DFT results

We ran SevenNet-0+D3(BJ) (machine-learned potential) on trigonal GaAlN2 (space group P3m1, #156) (P3m1 ordering, 12% unlike pairs) and found that its energy relative to the P3m1 order with 25% unlike pairs is 5.816 meV/atom.

When PtMnSi (space group F-43m) is calculated with DFT-PBE, the net moment is 1.0 μB/atom. In the lab, PtMnSi (orthorhombic TiNiSi-type, Pnma) shows a saturation moment per atom of 1 μB (in a saturating field, 2 K, pulsed-field magnetisation up to 600 kOe).

When CoMg2 (space group P-3m1) is calculated with SCAN, the density of states within about 0.2 eV of the Fermi level is 0.386 states/eV per atom, the spin polarisation near the Fermi level is -30.21 % and the largest spin moment on one atom is 1.678 μB.

We ran SevenNet-l3i5+D3(BJ) (machine-learned potential) on triclinic SiGeO4 (space group P1, #1) (P1 ordering, 50% unlike pairs) and found that its volume is 15 Å³/atom.

We ran DFT-PBEsol on Mg2GeO4 (space group Fd-3m) (+2% biaxial strain in the (110) plane) (remark: without LO-TO splitting) and found that its top optical phonon is 720 cm-1. Experimentally, unstrained Mg2GeO4 (Fd-3m) has a highest zone-centre phonon of 777 cm⁻¹ (powder, Raman).

When cubic KNbO3 (space group Pm-3m, #221) ((001) in-plane biaxial strain of +2%) is calculated with DFT-PBEsol, the volume is 13 Å³/atom. Experiment gives unstrained KNbO3 (P4mm) a volume of 12.98 Å³/atom (diffraction).

When monoclinic CdHg2ZnS4 (space group Cm, #8) is calculated with DFT-PBE, the volume is 25 Å³/atom.

When tetragonal Ca2ZnO2Cl2 (space group I4/mmm, #139) (15 GPa) is calculated with DFT-PBEsol, the change in volume is -13.39 %.

When FeSi-type RuGe is calculated with DFT-PBEsol, the lattice constant a is 4.830 Å, the density is 10.24 g/cm³ and the mean distance to the nearest neighbour is 2.448 Å. Experiment gives RuGe (P213) a = 4.846 Å (FeSi type, x-ray diffraction).

We ran DFT-r2SCAN on CLYC (Cs2LiYCl6) and found that its lowest optical phonon at the zone centre (negative if imaginary) is 49.31 cm⁻¹.

We ran DFT-PBE on monoclinic HfCo2PtSi4 (space group Pm, #6) and found that its energy of formation is -0.5 eV/atom.

We ran DFT-PBEsol on kappa-phase Hf9W4S ((0001) in-plane biaxial strain of -1%) and found that its density of states within about 0.4 eV of the Fermi level is 0.834 states/eV per atom, its energy relative to the unstrained cell is 2.654 meV/atom and its mean in-plane stress, positive in tension is -2.066 GPa.

When rhombohedral B2AsSb (space group R3m, #160) (uniaxially strained by -2% along [0001]) is calculated with DFT-PBEsol, the volume is 15 Å³/atom.

When monoclinic SiGe5N8 (space group Pm, #6) is calculated with DFT-r2SCAN, the calculated band gap is 3.0 eV.

When trigonal Nb2Mo2SSe7 (space group P3m1, #156) is calculated with PBE+D3(BJ), the volume is 20 Å³/atom.

We ran bond-order (force field) on wurtzite GaAs (space group P6_3mc, #186) (0.5 GPa) and found that its lowest optical phonon at the zone centre (negative if imaginary) is 93.41 cm⁻¹.

When Mn2AlSb (space group P21) is calculated with LAK (remark: doubtful: it includes the strain energy of another functional's geometry), the energy of formation is 0.1 eV/atom.

When CdSO4 (space group Cmcm) is calculated with HSE06@PBE, the calculated band gap is 5.2 eV.

We ran DFT-r2SCAN on rhombohedral Zn3InAlO6 (space group R3m, #160) (+2% axial strain along [0001] at fixed cross-section) and found that its lowest optical phonon at the zone centre (negative if imaginary) is 57.05 cm⁻¹.

When tetragonal RbZn2Al2 (space group I4/mmm, #139) is calculated with PET-OMat-S (machine-learned potential) (remark: doubtful: it relaxed to a cell whose proportions differ from the given one's by over 8%; without LO-TO splitting), the top optical phonon is 216 cm-1.

We ran MACE-MPA-0 (machine-learned potential) on orthorhombic In4Ga2As3Sb3 (space group Amm2, #38) and found that its energy of formation is 0.0 eV/atom.

When monoclinic YScAl2N4 (space group C2/m, #12) is calculated with DFT (LDA) (remark: doubtful), the mean electron mass is 0.32 m_e.

We ran PBE0 on monoclinic VBrCl (space group Cm, #8) (1 GPa) and found that its net moment is 0.0 μB/atom.

When BaGe (space group Cmcm) (on the lattice of BaPb) is calculated with rSCAN, the density of states within about 0.2 eV of the Fermi level is 0.281 states/eV per atom and the mean Fermi velocity is 4.851 10⁵ m/s.